Computed values

UCu2Si2 [P4/nmm] was studied in PET-OMat-S (machine-learned potential), where its lowest optical phonon at the zone centre (negative if imaginary) equals 47.26 cm⁻¹. Within PET-OMAD-S (machine-learned potential), hexagonal Hf3N4Y [P63/mmc] (remark: without LO-TO splitting) is found to have a top optical phonon of 552 cm⁻¹. orthorhombic C2Si3 [Imma] was studied in PBEsol, where its density of states within about 0.2 eV of the Fermi level equals 0.215 states/eV per atom. trigonal BIn3N8Y4 [P3m1] (at 10 GPa) was studied in SevenNet-l3i5 (machine-learned potential), where its volume equals 15 Å³ per atom. Within PET-OMat-S (machine-learned potential), monoclinic B8Co3Ni5 [Cm] is found to have an energy of formation of -0.3 eV per atom. triclinic AuCuIn2Pd6 [P-1] was studied in HSEsol+SOC, where its computed band gap equals 0.0 eV. Within HSE06, tetragonal Cu12FeIn3 [P4/mmm] (uniaxially strained by +4.5% along [100]) is found to have a density of states within about 0.4 eV of the Fermi level of 0.248 states/eV per atom, a spin polarisation near the Fermi level of -12.36 % and a largest spin moment on one atom of 3.301 μB. Within HSE06, AlB2-type B2Mn [P6/mmm] is found to have a density of states within about 0.4 eV of the Fermi level of 0.070 states/eV per atom and a largest spin moment on one atom of 3.468 μB. In experiments on B2Mn (P6/mmm), the ordered moment is 2.6 μB (for Mn, 77 K). Within GW (G0W0@PBE), trigonal CGe [P3m1] is found to have a computed smallest direct gap of 4.128 eV. Within HSE06, hexagonal Hf2Sn [P63/mmc] is found to have an elastic constant C33 of 254.3 GPa, an elastic constant C44 of 52.87 GPa, a Poisson's ratio (Hill average) of 0.276, a longitudinal speed of sound in a polycrystal of 4.072 km/s, a transverse speed of sound in a polycrystal of 2.265 km/s and an elastic Debye temperature of 270.4 K. monoclinic Co4NiPd5 [P2/m] was studied in EAM (force field), where its bulk modulus equals 185 GPa. Within r2SCAN+D4, C6H8N2 [P21/c] is found to have a hole mass (harmonic mean over directions) of 1.732 m_e. Within r2SCAN, tetragonal Hf4RhZr [P4/mmm] is found to have an energy of formation of -0.3 eV per atom. rhombohedral Hf2Rh3Y2 [R-3m] was studied in MACE-MPA-0 (machine-learned potential), where its energy of formation equals -0.8 eV per atom. InAlO3 [R3c] (-2% biaxial strain in the (10-10) plane) was studied in GW (G0W0@HSE06), where its computed smallest direct gap equals 4.868 eV. Within rVV10, C27H22N2O [P-1] is found to have a lattice constant a of 7.335 Å, a lattice constant b of 10.37 Å, a lattice constant c of 12.71 Å, a density of 1.406 g/cm³, a mean distance to the nearest neighbour of 1.151 Å and a shortest distance from C to its first shell of neighbours of 1.084 Å. Experimentally, C27H22N2O (P-1) has a = 7.498, b = 10.505, c = 12.782 Å (single crystal, 110 K, single-crystal X-ray diffraction, on the paper's own axes).